According to DD-r²SCANH, dehydroxylated pyrophyllite (Al2Si4O11) (+0.75% [010] uniaxial strain) has a calculated smallest valence-to-conduction band gap at the same k-point of 8.802 eV. At the DFT-HSE06 level, L21 NbRu2Al (uniaxial [001] strain of +1.6%, laterally clamped) (remark: doubtful) shows a calculated smallest valence-to-conduction band gap at the same k-point of 0.532 eV. At the r²SCAN+D4 level, β-InSe (-0.5% [11-20] uniaxial strain) shows a calculated smallest valence-to-conduction band gap at the same k-point of 0.917 eV. When unstrained InSe (P63/mmc) is measured, the band gap is 1.34 eV (12 K, photoluminescence). At the DFT (LDA) level, Hf2SnS4Se2 in P3m1 shows a calculated smallest valence-to-conduction band gap at the same k-point of 1.174 eV. According to DFT-r2SCAN, monoclinic Ga2S3 in Cc (-0.5% uniaxial strain along [010]) has a calculated smallest valence-to-conduction band gap at the same k-point of 2.329 eV. In the lab, unstrained Ga2S3 (Cc) shows a band gap of 3.2 eV. According to DFT-HSE06, InGaBAlP4 in Pm (-1.2% [001] uniaxial strain) has a calculated smallest valence-to-conduction band gap at the same k-point of 1.257 eV, a strain energy E_s of 1.398 meV atom⁻¹ and a uniaxial stress (+ tensile, − compressive) of -1.927 GPa. According to LDA (VWN), cesium lanthanum sulfide (CsLaS2) in R-3m (at the lattice parameters of CsErS2) has a calculated smallest valence-to-conduction band gap at the same k-point of 1.991 eV. According to GW (G₀W₀@r²SCAN), barium sulfide (BaS) in R3m (at the lattice parameters of SrS) has a calculated smallest valence-to-conduction band gap at the same k-point of 3.644 eV. Experimentally, unstrained BaS (NaCl structure, Fm-3m) has a smallest direct gap of 3.94 eV (2 K, at X). According to TPSSh, rubidium sodium silver selenide (RbNaAg2Se2) in P-3m1 has a calculated smallest valence-to-conduction band gap at the same k-point of 0.753 eV. According to DFT-HSE06, magnesium zinc oxide (Mg2ZnO3) in P-3m1 (at the lattice parameters of Mg2CdO3) has a calculated smallest valence-to-conduction band gap at the same k-point of 4.113 eV. At the DFT-HSE06 level, aluminum phosphide (AlP) in P4_2/mnm (+3% [001] uniaxial strain) shows a calculated smallest valence-to-conduction band gap at the same k-point of 2.116 eV. Experimentally, unstrained AlP (cubic, F-43m) has a smallest direct gap of 3.6 eV (4.2 K, at Γ point). At the PBE0 level, intermetallic ZrPtPb in F-43m shows a calculated smallest valence-to-conduction band gap at the same k-point of 2.676 eV. At the rVV10 level, S in P3221 (+1.5% uniaxial strain along [0001], other dimensions held) (remark: doubtful: it relaxed to a cell whose proportions differ from the given one's by over 8%) shows a calculated smallest valence-to-conduction band gap at the same k-point of 1.763 eV. According to DFT-HSE06, Cs2CuAuO4 in Amm2 has a calculated smallest valence-to-conduction band gap at the same k-point of 2.972 eV. At the DFT-PBEsol level, ordered Hf0.5Ti0.5O2 in Pmc2_1 shows a calculated smallest valence-to-conduction band gap at the same k-point of 3.103 eV. According to DFT-PBEsol, Rb2Sr2AsSb in P4mm (at the lattice parameters of Rb2Ca2AsSb) has a calculated smallest valence-to-conduction band gap at the same k-point of 1.218 eV. According to DFT-HSE06, sodium silver copper selenide (Na2AgCuSe2) in P-6m2 has a calculated smallest valence-to-conduction band gap at the same k-point of 0.636 eV, a hole effective mass m_h* harmonically averaged over directions of 0.181 m_0, an arithmetic mean of the Voigt and Reuss shear moduli of 15.60 GPa, a modulus of elasticity (Hill average) of 40.90 GPa, a C11 of 97.12 GPa and a C12 of 60.46 GPa. At the DFT-r2SCAN level, Sr2AuO2Cl in R-3m (on the lattice of Sr2AuO2Br) shows a calculated smallest valence-to-conduction band gap at the same k-point of 3.070 eV. At the DFT-PBEsol level, cesium zinc thallium fluoride (CsZnTlF4) in I4mm shows a calculated smallest valence-to-conduction band gap at the same k-point of 4.380 eV. According to DSH, 6R-PbI2 has a calculated smallest valence-to-conduction band gap at the same k-point of 3.376 eV. As measured, PbI2 (P-3m1) has a band gap of 2.5 eV. At the DFT-HSE06 level, Li2AlBSe4 in I-4 shows a calculated smallest valence-to-conduction band gap at the same k-point of 3.471 eV. According to PBE0+SOC, SbPO2F6 in P-1 has a calculated smallest valence-to-conduction band gap at the same k-point of 7.739 eV. According to GW (G₀W₀@HSE06), Ba2InO3Br in P4/nmm (+1% biaxial strain in the (001) plane) has a calculated smallest valence-to-conduction band gap at the same k-point of 4.241 eV. According to B1WC, ordered BeSe0.5Te0.5 in P-4m2 has a calculated smallest valence-to-conduction band gap at the same k-point of 2.680 eV.